{"compound": "CsRb3N6I2", "space_group": "P4", "method": "rMS-RPBEl", "ΔE_f [eV atom⁻¹]": -0.51}
{"compound": "tetragonal Cs3AuBr2", "space_group": "#139", "method": "PET-MAD-S 1.6+D3(BJ) (machine-learned potential)", "ΔE_f [eV atom⁻¹]": -1.54}
{"compound": "Ta2In", "space_group": "I4/mmm", "method": "RPA@r2SCAN", "ΔE_f [eV atom⁻¹]": 0.08}
{"compound": "orthorhombic BaCa4Bi2O2", "space_group": "#25", "method": "DFT-PBEsol", "ΔE_f [eV atom⁻¹]": -1.77}
{"compound": "monoclinic TiP4", "space_group": "#12", "method": "PET-OMat-S (machine-learned potential)", "ΔE_f [eV atom⁻¹]": -0.37}
{"compound": "tetragonal Sr2MgAg", "space_group": "#99", "method": "r2SCAN+SOC", "ΔE_f [eV atom⁻¹]": -0.09}
{"compound": "rhombohedral Li3MoO3F3", "space_group": "#146", "method": "DFT (LDA)", "ΔE_f [eV atom⁻¹]": -2.78}
{"compound": "AgSc2AsSe2", "space_group": "I-4m2", "method": "r2SCAN+SOC", "ΔE_f [eV atom⁻¹]": -1.14}
{"compound": "PdAuCoSn2", "space_group": "P3m1", "method": "BLYP", "ΔE_f [eV atom⁻¹]": -0.03}
{"compound": "tetragonal YScPt", "space_group": "#129", "method": "DFT (LDA)", "ΔE_f [eV atom⁻¹]": -0.92}
{"compound": "monoclinic MgRuO4Cl", "space_group": "#12", "method": "DFT-r2SCAN", "ΔE_f [eV atom⁻¹]": -1.33}
{"compound": "tetragonal CuSc3N2S2", "space_group": "#115", "method": "optB88-vdW", "remark": "doubtful: it includes the strain energy of another functional's geometry", "ΔE_f [eV atom⁻¹]": -1.56}
{"compound": "Mg3Zr", "space_group": "P4/mmm", "method": "DFT (LDA)", "ΔE_f [eV atom⁻¹]": 0.00}
{"compound": "tetragonal SrAuSn2Si", "space_group": "#107", "method": "r2SCAN+rVV10", "ΔE_f [eV atom⁻¹]": -0.43}
{"compound": "monoclinic LaLu2F3At6", "space_group": "#8", "method": "MS2", "remark": "doubtful: it includes the strain energy of another functional's geometry", "ΔE_f [eV atom⁻¹]": -2.25}
{"compound": "monoclinic ordered WSi0.75Ge0.25", "space_group": "#12", "method": "optB86b-vdW", "remark": "doubtful: it includes the strain energy of another functional's geometry", "ΔE_f [eV atom⁻¹]": 0.12}
{"compound": "tetragonal In3N2P", "space_group": "#119", "method": "PET-OMAD-S (machine-learned potential)", "ΔE_f [eV atom⁻¹]": 0.03}
{"compound": "2H-molybdenum(IV) telluride", "method": "r2SCAN+rVV10", "ΔE_f [eV atom⁻¹]": -0.31, "measured": "MoTe2 (P21/m): formation enthalpy -84 kJ/mol (powder, 298.15 K, quoted from O'Hare and Hope)"}
{"compound": "trigonal SnPtS2Te2", "space_group": "#156", "method": "DFT-HSE06", "remark": "doubtful: it includes the strain energy of another functional's geometry", "ΔE_f [eV atom⁻¹]": -0.37}
{"compound": "cubic Rh7Pt", "space_group": "#225", "method": "PET-OMAD-S (machine-learned potential)", "ΔE_f [eV atom⁻¹]": -0.01}
{"compound": "tetragonal ZrTi2CuGa2", "space_group": "#139", "method": "DFT-HSE06", "ΔE_f [eV atom⁻¹]": -0.35}
{"compound": "tetragonal BeCN2", "space_group": "#119", "method": "DFT (LDA)", "ΔE_f [eV atom⁻¹]": -0.64}
{"compound": "tetragonal PbCd3Se4", "space_group": "#121", "method": "DFT-PBEsol", "ΔE_f [eV atom⁻¹]": -0.47}
{"compound": "CsVS3", "space_group": "C2221", "method": "DFT-PBEsol", "ΔE_f [eV atom⁻¹]": -1.04}
{"compound": "Ni2CuGa", "space_group": "P4/mmm", "method": "DFT-HSE06", "ΔE_f [eV atom⁻¹]": -0.26}
{"compound": "tetragonal HfTiZnIn", "space_group": "#99", "method": "DFT-PBEsol", "ΔE_f [eV atom⁻¹]": -0.20}
{"compound": "monoclinic RbVOCl4", "space_group": "#5", "method": "DFT-PBEsol", "ΔE_f [eV atom⁻¹]": -1.66}
{"compound": "trigonal In6N5As", "space_group": "#157", "method": "DFT-PBEsol", "ΔE_f [eV atom⁻¹]": 0.04}
{"compound": "Al5P3AsSb", "space_group": "R3m", "method": "DFT (LDA)", "remark": "doubtful: it includes the strain energy of another functional's geometry", "ΔE_f [eV atom⁻¹]": -0.44}
{"compound": "trigonal CaCd2O3", "space_group": "#164", "method": "DFT-PBEsol", "ΔE_f [eV atom⁻¹]": -1.74}
{"compound": "rhombohedral Sn7S5Se2", "space_group": "#166", "method": "DFT-r2SCAN", "ΔE_f [eV atom⁻¹]": -0.41}
{"compound": "monoclinic Nb2Se5", "space_group": "#15", "method": "PET-OMat-S (machine-learned potential)", "ΔE_f [eV atom⁻¹]": -0.51}